DFT results

When trigonal Fe9Al2Ga in No. 164 is calculated with r2SCAN, the Poisson's ratio νH in the Hill approximation is 0.378, the aggregate compressional wave velocity VP is 5.656 km/s, the transverse elastic wave velocity in the polycrystal is 2.505 km/s and the elastic-constant Debye temperature TD is 366.7 K. When cubic Hf6PdSb in No. 200 is calculated with r2SCAN, the Poisson's ratio νH in the Hill approximation is 0.297, the aggregate compressional wave velocity VP is 3.929 km/s, the transverse elastic wave velocity in the polycrystal is 2.111 km/s and the elastic-constant Debye temperature TD is 256.1 K. We ran r2SCAN on cubic Pt6AlIn in No. 225 and found that its Poisson's ratio νH in the Hill approximation is 0.338, its aggregate compressional wave velocity VP is 4.429 km/s, its transverse elastic wave velocity in the polycrystal is 2.190 km/s and its elastic-constant Debye temperature TD is 293.8 K. We ran SevenNet-0 (machine-learned potential) on cubic Ta6SnPb in No. 210 and found that its Poisson's ratio νH in the Hill approximation is 0.393, its aggregate compressional wave velocity VP is 3.969 km/s, its transverse elastic wave velocity in the polycrystal is 1.665 km/s and its elastic-constant Debye temperature TD is 209.5 K. When cubic Y3NpH8 in No. 221 is calculated with LDA (remark: not the ground state), the Poisson's ratio νH in the Hill approximation is 0.270, the aggregate compressional wave velocity VP is 5.013 km/s, the transverse elastic wave velocity in the polycrystal is 2.815 km/s and the elastic-constant Debye temperature TD is 416.9 K. We ran PBEsol on FrRbMnF6 in F-43m and found that its Poisson's ratio νH in the Hill approximation is 0.337, its aggregate compressional wave velocity VP is 2.373 km/s, its transverse elastic wave velocity in the polycrystal is 1.178 km/s and its elastic-constant Debye temperature TD is 146.9 K. When FeSN in Pmn21 is calculated with PBEsol, the Poisson's ratio νH in the Hill approximation is 0.207, the aggregate compressional wave velocity VP is 9.022 km/s, the transverse elastic wave velocity in the polycrystal is 5.483 km/s and the elastic-constant Debye temperature TD is 840.3 K. When Mg3HgSe4 in P-43m is calculated with r2SCAN, the Poisson's ratio νH in the Hill approximation is 0.350, the aggregate compressional wave velocity VP is 3.994 km/s, the transverse elastic wave velocity in the polycrystal is 1.917 km/s and the elastic-constant Debye temperature TD is 214.0 K. We ran HSE06 on Sc3SiC in Pm-3m and found that its Poisson's ratio νH in the Hill approximation is 0.172. We ran r2SCAN on CuAgAs2O4 in P1 (remark: doubtful: two programs disagree under PBEsol) and found that its Poisson's ratio νH in the Hill approximation is 0.273, its aggregate compressional wave velocity VP is 3.276 km/s, its transverse elastic wave velocity in the polycrystal is 1.829 km/s and its elastic-constant Debye temperature TD is 240.8 K. We ran PBEsol on Pd7Au in Fm-3m and found that its Poisson's ratio νH in the Hill approximation is 0.387. When A15 V3Pd is calculated with r2SCAN, the Poisson's ratio νH in the Hill approximation is 0.313, the aggregate compressional wave velocity VP is 6.493 km/s, the transverse elastic wave velocity in the polycrystal is 3.385 km/s and the elastic-constant Debye temperature TD is 471.7 K. We ran r2SCAN on monoclinic FePd3Pt in No. 8 and found that its Poisson's ratio νH in the Hill approximation is 0.361, its aggregate compressional wave velocity VP is 4.640 km/s, its transverse elastic wave velocity in the polycrystal is 2.166 km/s and its elastic-constant Debye temperature TD is 297.1 K. We ran r2SCAN on cubic Mo3Ni in No. 223 and found that its Poisson's ratio νH in the Hill approximation is 0.316, its aggregate compressional wave velocity VP is 6.419 km/s, its transverse elastic wave velocity in the polycrystal is 3.332 km/s and its elastic-constant Debye temperature TD is 456.5 K. We ran HSE06 on cubic TaNbW2 in No. 216 and found that its Poisson's ratio νH in the Hill approximation is 0.389. When cubic Sc6Al2O in No. 225 is calculated with r2SCAN, the Poisson's ratio νH in the Hill approximation is 0.248, the aggregate compressional wave velocity VP is 6.803 km/s, the transverse elastic wave velocity in the polycrystal is 3.939 km/s and the elastic-constant Debye temperature TD is 486.8 K. We ran HSE03 on A15 V3Pt in No. 223 and found that its Poisson's ratio νH in the Hill approximation is 0.289, its aggregate compressional wave velocity VP is 6.181 km/s, its transverse elastic wave velocity in the polycrystal is 3.366 km/s and its elastic-constant Debye temperature TD is 469.0 K. We ran PBEsol on ZrRuRhGa in F-43m and found that its Poisson's ratio νH in the Hill approximation is 0.304, its aggregate compressional wave velocity VP is 5.798 km/s, its transverse elastic wave velocity in the polycrystal is 3.078 km/s and its elastic-constant Debye temperature TD is 414.3 K. When Ti6PdSb in Pm-3 is calculated with PBEsol, the Poisson's ratio νH in the Hill approximation is 0.297. We ran AM05 on Na in Im-3m and found that its Poisson's ratio νH in the Hill approximation is 0.344. In the lab, Na (Im-3m) shows a Poisson's ratio of 0.315 (bcc, 90 K). When cubic CoAl in No. 198 is calculated with PBEsol, the Poisson's ratio νH in the Hill approximation is 0.280, the aggregate compressional wave velocity VP is 7.050 km/s, the transverse elastic wave velocity in the polycrystal is 3.897 km/s and the elastic-constant Debye temperature TD is 568.8 K. When CoAl (Pm-3m) is measured, the Debye temperature is 630 K (calorimetric, adiabatic low-temperature calorimetry). When cubic Sc2Ir6B in No. 225 is calculated with r2SCAN, the Poisson's ratio νH in the Hill approximation is 0.271, the aggregate compressional wave velocity VP is 5.343 km/s, the transverse elastic wave velocity in the polycrystal is 2.995 km/s and the elastic-constant Debye temperature TD is 409.1 K. When NaHgPbSb in F-43m is calculated with PBEsol, the Poisson's ratio νH in the Hill approximation is 0.379. When double perovskite Sr2CrNbO6 is calculated with r2SCAN (remark: not the ground state), the Poisson's ratio νH in the Hill approximation is 0.247, the aggregate compressional wave velocity VP is 7.676 km/s, the transverse elastic wave velocity in the polycrystal is 4.447 km/s and the elastic-constant Debye temperature TD is 636.5 K. We ran r2SCAN on SrWO4 in P2/c and found that its Poisson's ratio νH in the Hill approximation is 0.343, its aggregate compressional wave velocity VP is 4.456 km/s, its transverse elastic wave velocity in the polycrystal is 2.178 km/s and its elastic-constant Debye temperature TD is 301.9 K. When cubic Ti6In2Se in No. 225 is calculated with PBEsol, the Poisson's ratio νH in the Hill approximation is 0.318, the aggregate compressional wave velocity VP is 5.324 km/s, the transverse elastic wave velocity in the polycrystal is 2.751 km/s and the elastic-constant Debye temperature TD is 347.8 K. We ran PBEsol on cubic Zr3InB in No. 221 and found that its Poisson's ratio νH in the Hill approximation is 0.224. We ran PBEsol on B2 ScAl in No. 221 and found that its Poisson's ratio νH in the Hill approximation is 0.266. When cubic Ir7Ga in No. 225 is calculated with HSE06, the Poisson's ratio νH in the Hill approximation is 0.251. We ran rVV10 on CrSeBr in P3m1 and found that its Poisson's ratio νH in the Hill approximation is 0.276. When cubic Hf2CuGa in No. 225 is calculated with HSE06, the Poisson's ratio νH in the Hill approximation is 0.335. When FePd2Pt2 in Cm is calculated with r2SCAN, the Poisson's ratio νH in the Hill approximation is 0.359, the aggregate compressional wave velocity VP is 4.501 km/s, the transverse elastic wave velocity in the polycrystal is 2.113 km/s and the elastic-constant Debye temperature TD is 289.2 K.